| compound | symmetry | case | method | remark | result | measured |
|---|---|---|---|---|---|---|
| TiGe2O6 | P4_2/mnm | wavelength: 589 | HSE06 with independent particles, at long wavelengths | - | static refractive index (HSE06, independent-particle approximation) 2.06; Δn(ω→0) (IPA on HSE06 bands) 0.128 | - |
| OF2 | Aea2 | - | HSEsol | - | computed band gap 6.42 eV | - |
| NaSc4B4O2N | P-3m1 | spin-orbit: if heavy | r²SCAN | - | r2SCAN resistivity of a square wire of width 8 nm at 300 K, including any spin-orbit correction 61.3 micro-ohm cm | - |
| Mg2ZnBN3 | P6_3/mmc | - | HSE06 with spin-orbit coupling where it matters, at 300 K | - | hole density-of-states effective mass (HSE06) 1.95 mₑ | - |
| Pd5InAs | P4/mmm | hydrogen interstitial (H_i) | r²SCAN | - | partial atomic volume of a single added H atom 5.1 Å^3; Δμ_tot of the cell upon incorporation of a single H atom 0.00 μB | - |
| CaIn2N2 | R-3m | - | r²SCAN+rVV10 | - | formation energy per atom -0.63 eV atom⁻¹ | - |
| Fe2Pd | Fd-3m | - | r²SCAN | - | bulk modulus K 173 GPa | - |
| Mo2ReSi | P42/mmc | - | PBEsol | - | net magnetic moment μ 0.00 μB per atom | - |
| NbOsSn | F-43m | - | r²SCAN | - | formation energy per atom -0.10 eV atom⁻¹ | - |
| FeAlO3 | R3c | - | r²SCAN+U | - | net magnetic moment μ 0.00 μB per atom | FeAlO3 (orthorhombic, Pna21): saturation moment per atom = 0.08 μB (powder, approximate, spontaneous magnetization per Fe) |
| Ba3Sc2IrO9 | P-3m1 | - | r²SCAN | - | wavenumber of the softest optical phonon 100 cm^-1 | - |
| TlYS4 | I4/mcm | (001) surface | r²SCAN+rVV10 | - | ionization potential 3.80 eV | - |
| ZrGe2O6 | P4_2/mnm | - | DD-r²SCANH with spin-orbit coupling | - | computed band gap 5.42 eV | - |
| TiV2Ni6 | Immm | - | r²SCAN | the magnetic order is undecided | max. atomic moment 0.32 μB; magnetisation μ0M 0.00 T; magnitude of the spin polarization at the Fermi level 0.00 %; magnetic energy difference ΔE = E_other − EFM (lowest-energy other order) -2 meV per magnetic atom | - |
| tetrafluorophosphorane | Fmm2 | - | r²SCAN+rVV10 | - | modulus of rigidity 6 GPa; modulus of elasticity in tension 15 GPa | - |
| La3Ni2B2N3 | I4/mmm | - | r²SCAN | - | V/N 14.1 A^3/atom | volume = 14.30 Å³/atom (diffraction) |